DFT results

DFT (LDA) gives HfInSn (Cmcm) a density of states within about 0.2 eV of the Fermi energy of 0.497 states/eV per atom. HSEsol predicts that CuAuCdGeS3Te (P1) has a calculated minimum direct band gap of 0.853 eV. DFT-PBEsol predicts that Mg5O6Zn (P-6m2) (+2% (11-20) biaxial strain) has a lowest q = 0 optical phonon frequency ν_opt (minus sign if imaginary) of 110.9 cm-1, a lattice thermal conductivity at 300 K, averaged over x, y and z of 23.43 W m-1 K-1, a phonon thermal conductivity perpendicular to the c-axis at 300 K of 23.91 W m-1 K-1, a lattice thermal conductivity parallel to c (300 K) of 22.45 W m-1 K-1 and a mean phonon thermal conductivity κph at 300 K, excluding phonon-isotope scattering of 24.24 W m-1 K-1. DFT (LDA) gives BeSeO4 (I-4) an atomic volume of 12.4 Å3/atom. DFT (LDA) gives Cu2GaPSe4 (I-42m) an E_form of -0.14 eV per atom. PET-OMAD-S (machine-learned potential) predicts that InRu2Ta (Fm-3m) has a K0 of 229 GPa. DFT-r2SCAN predicts that Bi3BrO4 (P4/mmm) has an atomic volume of 18.2 Å3/atom. When Bi3BrO4 (Pnna) is measured, the volume is 19.23 Å³/atom (diffraction). DFT-r2SCAN predicts that Ti3W5 (Pmm2) has a calculated energy gap of 0.00 eV. r²SCAN+SOC predicts that fluorite-type LaH2 (Fm-3m) has an E_form of -0.74 eV per atom. When LaH2 (Fm-3m) is measured, the formation enthalpy is -208 kJ/mol (roughly). rVV10 gives Ag2Br6Ru (R-3) a shear modulus (VRH average) of 10.07 GPa, a Hill Young's modulus EH of 26.78 GPa, an elastic stiffness coefficient c11 of 50.19 GPa, an elastic stiffness coefficient c12 of 28.23 GPa, an elastic stiffness coefficient c13 of 15.32 GPa and an elastic stiffness coefficient c33 of 30.54 GPa. DFT-r2SCAN predicts that B3Ga5Sb8 (R3m) has a density of states within about 0.4 eV of the Fermi energy of 0.047 states/eV per atom. DFT-HSE06 gives F6GaRh (R-3) (in the unit cell of InRhF6) a calculated minimum direct band gap of 3.377 eV. DFT-PBEsol gives ScTaO4 (C2/m) (remark: doubtful) an orientationally averaged effective hole mass (harmonic average) of 6.941 mₑ. PBEsol+D4 predicts that H4KMgRb (I4mm) (under 20 GPa pressure) (remark: without LO-TO splitting) has a highest optical phonon frequency at Γ of 1859 cm-1. sX-LDA predicts that ordered Sc0.5Al0.5N (P4/mmm) has a calculated energy gap of 1.58 eV. PBEsol+DMFT predicts that F6NiZr (R-3) has a largest screened d-shell local moment in the paramagnetic phase of 1.926 Bohr magnetons and a max. instantaneous d moment of 1.946 Bohr magnetons.